Computed values

O₂Zr (100) [#137] (7.2 Å thick) was studied in HSE06@PBE, where its ionization energy equals 7.05 eV. The (11-20) surface of MgZn3O4 [P3m1] (4.9 Å film) was studied in HSE06@PBE, where its ionization energy equals 7.31 eV. The (110) surface of ZrSiO4 [F-43m] (5.8 Å film) was studied in PBEsol, where its ionization energy equals 5.38 eV. Within PBEsol, SiSn (100) [#44] (4.2-Å-thick slab passivated with hydrogen) is found to have an ionization energy of 4.92 eV. Within r2SCAN, Al₄As₅Ga (100) [#82] (9.0 Å thick) is found to have an ionization energy of 5.08 eV. The (11-20) surface of MgZnSSe [P3m1] (4.1 Å film) was studied in HSE06@PBE, where its ionization energy equals 7.05 eV. Within PBEsol, F₂NaTl (112̄0) [#166] (3.5 Å thick) is found to have an ionization energy of 5.96 eV. Within LDA, AlO₃Y (112̄0) [#167] (5.3 Å thick) is found to have an ionization energy of 6.70 eV. Within HSE06@PBE, zircon-type HfO₄Si (110) (7.0 Å thick) is found to have an ionization energy of 9.13 eV. CGe₇ (010) [#8] (9.5 Å thick) was studied in r2SCAN, where its ionization energy equals 4.63 eV. Within rSCAN, a free-standing 2D crystal of Bi₂O₄Sr is found to have an ionization energy of 5.02 eV. In experiments on CuInS2 (I-42d), the ionisation energy is 5.05 eV. Within PBEsol, chalcopyrite CuInS₂ (110) (7.8 Å thick) is found to have an ionization energy of 5.14 eV. Within PBE, GeMgP₂ (010) [#33] (16.3 Å thick) is found to have an ionization energy of 5.44 eV. A free-standing 2D crystal of CdMoO₆Te [#113] (layer count 1) was studied in HSE06@PBE, where its ionization energy equals 8.95 eV. A (11-20) film of Al4C2Si (about 7 Å thick (on the ordered crystal's own axes), with Ge for the outermost Si) was studied in PBE, where its ionization energy equals 4.17 eV. The (11-20) surface of MgPbO3 [R3c] (10.8 Å film) was studied in HSE06, where its ionization energy equals 7.97 eV. In₂N₃Sc (100) [#36] (5.3 Å thick) was studied in PBE, where its ionization energy equals 5.09 eV. GeSi₂Sn (112̄0) [#156] (4.1-Å-thick slab passivated with hydrogen) was studied in PBEsol, where its ionization energy equals 5.44 eV. Within PBEsol, CdO₂Zn (100) [#31] (8.5 Å thick) is found to have an ionization energy of 5.81 eV. B1 MgS (001) (7.8 Å thick) was studied in PBEsol, where its ionization energy equals 5.58 eV. Within revPBE+D3(BJ), the (100) surface of Al3P2As [Imm2] (5.8 Å film) is found to have an ionization energy of 5.22 eV. Al₅As₄P (112̄0) [#160] (6.0 Å thick) was studied in HSE06, where its ionization energy equals 5.86 eV. In the lab, SeSn (orthorhombic (GeS-type, Pnma)) shows an ionisation energy of 4.92 eV ((100) face, XPS secondary cut-off). rock-salt SeSn (001) (8.9 Å thick) was studied in HSE06, where its ionization energy equals 4.17 eV. MgO₂Zn (110) [#123] (6.4 Å thick) was studied in PBE+D3, where its ionization energy equals 4.52 eV. Measurements on TlI (Cmcm) find an ionisation energy of 5.6 eV (photoelectric emission). The (110) surface of CsCl-type TlI [Pm-3m] (11.9 Å film) was studied in r2SCAN, where its ionization energy equals 5.75 eV. Within PBE, AuInSb₂ (112̄0) [#156] (6.4 Å thick) is found to have an ionization energy of 4.56 eV. Within PBE, CdMgO₃Zn (112̄0) [#156] (8.4 Å thick) is found to have an ionization energy of 5.45 eV. Within HSE06, a sheet of In2SeS [P3m1] (4 layers) (remark: doubtful) is found to have an ionization energy of 6.15 eV. In the lab, the (001) surface of TiO2 (P42/mnm) shows an ionisation energy of 7.36 eV (single crystal, (001) face, photoelectron spectroscopy). The (001) surface of rutile TiO2 [P42/mnm] (4.4 Å film) was studied in PBEsol, where its ionization energy equals 5.31 eV. A (11-20) film of LaLuO3 (about 8 Å thick (on the ordered crystal's own axes)) was studied in PBE0@PBE, where its ionization energy equals 5.87 eV. The (100) surface of Ga2InPAs2 [I-4m2] (8.1 Å film) was studied in PBEsol, where its ionization energy equals 4.91 eV. In experiments on PbTe (Fm-3m), the ionisation energy is 4.9 eV (photoemission threshold). Within HSE06, rock-salt PbTe (001) [#225] (9.7 Å thick) is found to have an ionization energy of 4.73 eV.